DFT results

MgInNO in Pmc21 was studied in r2SCANh, where its volume per atom equals 13.8 Å3/atom.
Within DFT-PBEsol, Ti2Ru in P-3m1 is found to have a volume per atom of 14.7 Å3/atom.
trigonal HgPbS (mercury lead sulfide) in P3m1 was studied in SCAN+rVV10, where its volume per atom equals 28.0 Å3/atom.
Within DFT (r2SCAN), Sc3Tl2InTe6 in C2/m is found to have a volume per atom of 31.5 Å3/atom.
rhombohedral intermetallic Hf2V3Co in R-3m was studied in DFT-PBEsol, where its volume per atom equals 15.1 Å3/atom.
Within HISS, tetragonal PdCuAsO in P4/nmm is found to have a volume per atom of 17.1 Å3/atom.
monoclinic Ga2Hf2O7 (gallium hafnium oxide) in C2/m was studied in SevenNet-l3i5 (machine-learned potential), where its volume per atom equals 12.7 Å3/atom.
orthorhombic intermetallic Mg3Y6Al2In in Immm was studied in DFT-PBEsol, where its volume per atom equals 24.6 Å3/atom.
Within PET-OMat-S (machine-learned potential), rhombohedral Al7As5Sb2 in R3m (at 1.5 GPa) is found to have a volume per atom of 24.8 Å3/atom.
orthorhombic Si6C3SnGe2 in Fmm2 was studied in DFT (r2SCAN), where its volume per atom equals 17.1 Å3/atom.
triclinic SbClBr2 in P1 was studied in PET-MAD-S 1.6+D3(BJ) (machine-learned potential), where its volume per atom equals 34.1 Å3/atom.
In experiments on AgAl (R-3m), the volume is 17.18 Å³/atom (diffraction). Within DFT-PBEsol, orthorhombic intermetallic AgAl in Cmme is found to have a volume per atom of 16.2 Å3/atom.
monoclinic Cu2CdIn2Se5 (copper cadmium indium selenide) in Cm was studied in r2SCAN+SOC, where its volume per atom equals 25.4 Å3/atom.
tetragonal SrCo2GeP in I4mm was studied in DFT-PBEsol, where its volume per atom equals 16.5 Å3/atom.
Within r2SCAN+rVV10, orthorhombic Ge3TiO8 in Pmmm is found to have a volume per atom of 9.5 Å3/atom.
Within DFT (r2SCAN), orthorhombic intermetallic TaWNiCu in Pmmm is found to have a volume per atom of 13.9 Å3/atom.
MnCuAl in P4/nmm was studied in DFT (r2SCAN), where its volume per atom equals 11.7 Å3/atom.
Within r2SCAN+D4, tetragonal intermetallic La3Au in P4/mmm is found to have a volume per atom of 31.0 Å3/atom.
Within MS1, Cs2CdS2 in Ibam (+0.8% biaxial strain in the (010) plane) is found to have a volume per atom of 36.5 Å3/atom.
Measurements on NaO3 (Imm2) find a volume of 13.33 Å³/atom (diffraction). monoclinic NaO3 (sodium oxide) in P21 was studied in DFT-PBEsol, where its volume per atom equals 13.4 Å3/atom.
orthorhombic intermetallic Au3Zn2Al in Cmmm was studied in SG4, where its volume per atom equals 15.5 Å3/atom.
In the lab, AlN (P63mc) shows a volume of 10.43 Å³/atom (diffraction). tetragonal AlN (aluminum nitride) in P42/mnm was studied in DFT (r2SCAN), where its volume per atom equals 10.8 Å3/atom.
Within DFT (r2SCAN), trigonal Zn2Hg4STe5 in P3m1 is found to have a volume per atom of 31.5 Å3/atom.
Measurements on Ti2S (Pnnm) find a volume of 14.72 Å³/atom (diffraction). hexagonal Ti2S (titanium sulfide) in P63/mmc was studied in PET-OMAD-S (machine-learned potential), where its volume per atom equals 15.5 Å3/atom.
Within r2SCAN+D3(BJ)-ATM, cubic ordered Mg0.75Zn0.25S in P-43m is found to have a volume per atom of 21.6 Å3/atom.
monoclinic ZrTaSi2 (zirconium tantalum silicide) in P21/m was studied in r2SCAN+SOC, where its volume per atom equals 16.3 Å3/atom.
Within DFT (r2SCAN), orthorhombic intermetallic Ta2MoCu6Al3 in Cmmm is found to have a volume per atom of 13.5 Å3/atom.
Within SOGGA, ScIn2N3 in P-3m1 (-1.5% biaxial strain in the (0001) plane) is found to have a volume per atom of 11.8 Å3/atom.
tetragonal In2GaAl2P5 (indium gallium aluminum phosphide) in I-4m2 was studied in GFN1-xTB (tight binding), where its volume per atom equals 23.4 Å3/atom.
tetragonal intermetallic InTlBi2 in I-42d was studied in HSEsol, where its volume per atom equals 38.1 Å3/atom.
trigonal KLiMgTe2 (potassium lithium magnesium telluride) in P3m1 was studied in DFT (r2SCAN), where its volume per atom equals 31.6 Å3/atom.
tetragonal MgScNO in P4/mmm (at 7.5 GPa) was studied in DFT (r2SCAN), where its volume per atom equals 10.2 Å3/atom.